Calculated properties

| crystal | space group | system | theory | remark | result | lab value |
|---|---|---|---|---|---|---|
| TiRu2RhAl2 | Cmmm | - | LAK | doubtful: it includes the strain energy of another functional's geometry | ΔEf -0.9 eV atom⁻¹ | - |
| barium nickel germanide (Ba2NiGe) | Cm, no. 8 | - | HSEsol | - | cell volume per atom 35 Å3/atom | - |
| Al-Pb compound Al4Pb | I4/m, no. 87 | - | HSE06 | - | average DOS within approximately ±0.2 eV of the Fermi level 0.361 states/eV per atom | - |
| ordered AlP0.25Sb0.75 | I-42m, no. 121 | - | vdW-DF-cx | - | calculated minimum direct band gap 1.043 eV | - |
| Fe-Co-Ni compound FeCoNi2 | P4/mmm, no. 123 | +1% (001) biaxial strain | LDA | - | net magnetization 1.3 μB per atom | - |
| calcium lutetium sulfide (CaLuS2) | R-3m, no. 166 | - | PBEsol | - | average DOS within approximately ±0.2 eV of the Fermi level 0.306 states/eV per atom; mean Fermi velocity ⟨vF⟩ 7.186 10⁵ m/s; Hill-averaged shear modulus GH 55.44 GPa; Hill Young's modulus EH 136.2 GPa; single-crystal elastic constant C11 154.5 GPa; single-crystal elastic constant C12 38.90 GPa | - |
| RbCdSbF6 | P312, no. 149 | - | SevenNet-0 (machine-learned potential) | - | cell volume per atom 21 Å3/atom | - |
| LiNbO3-type MgTiO3 | - | - | MACE-MPA-0 (machine-learned potential) | - | lowest Γ-point phonon frequency excluding acoustic modes (imaginary reported as negative) 227.4 1/cm | - |
| aluminum telluride (Al2Te3) | Imm2, no. 44 | - | HISS | - | calculated band gap 2.0 eV | Al2Te3 (phase not stated): band gap 2.5 eV |
| Ca4TeSe3 | Pm-3m | - | PBEsol | - | cell volume per atom 27 Å3/atom | - |
| lithium silver fluoride (LiAgF2) | P6_3/mmc, no. 194 | - | PBEsol | - | lowest Γ-point phonon frequency excluding acoustic modes (imaginary reported as negative) 21.12 1/cm; ε∞ (isotropic average) 3.568; long-wavelength refractive index n∞ averaged over polarisation directions 1.889; birefringence Δn (ne − no) -0.111 | - |
| Ba2VO4 | I4/mmm | +1% biaxial strain in the (100) plane | HSE06 | - | net magnetization 0.1 μB per atom | - |
| Mg2Pb3S3Se2 | R-3m | - | PBEsol | - | cell volume per atom 23 Å3/atom | - |
| In2Ga3P2Bi3 | R3m, no. 160 | - | PET-OMAD-S (machine-learned potential) | - | cell volume per atom 29 Å3/atom | - |
| TiAl3-type VPd3 | - | -2% (001) biaxial strain | HSE06 | doubtful: the run may have ended in a false, metastable or unconverged electronic or spin state | average DOS within approximately ±0.2 eV of the Fermi level 0.330 states/eV per atom; spin polarization around the Fermi energy 14.14 %; largest local spin magnetic moment μ_spin 1.294 μB; half-trace of the in-plane stress tensor (compression negative) -5.211 GPa | - |
| Fe3Ag3O4 | R-3m | - | PBEsol+SOC | not the ground state | net magnetization 1.1 μB per atom | - |
| Zr-Ta-Pt compound ZrTaPt | P4/nmm, no. 129 | - | PET-OMat-S (machine-learned potential) | - | bulk elastic modulus 150 GPa | - |
| VN2S6 | R3 | +1.5% biaxial strain in the (0001) plane | r2SCAN+D3(BJ) | without LO-TO splitting | highest-frequency Γ mode without LO–TO splitting 752 1/cm | - |
| anti-rutile Ti2N | - | - | r2SCAN | - | cell volume per atom 12 Å3/atom | volume 12.37 Å³/atom (diffraction) |
| CH4 | C2/c | at 6 GPa | non-SCC DFTB+LJ (tight binding) | - | calculated band gap 19.9 eV | - |
| LaRu2SiAs | I4mm, no. 107 | (001) in-plane biaxial strain of +1%, no out-of-plane cell relaxation | optB88-vdW | - | average DOS within approximately ±0.2 eV of the Fermi level 0.436 states/eV per atom; E_strain 3.930 meV atom⁻¹; half-trace of the in-plane stress tensor (compression negative) 3.321 GPa | - |
| francium potassium bromide (FrK4Br5) | Immm, no. 71 | - | PET-MAD-S 1.6 (machine-learned potential) | - | cell volume per atom 40 Å3/atom | - |
| CoAg7 | Fmmm | - | HSE06 | - | ΔEf 0.0 eV atom⁻¹ | - |
| In2C3N6 | R32 | - | HSE06 | - | calculated band gap 3.1 eV | - |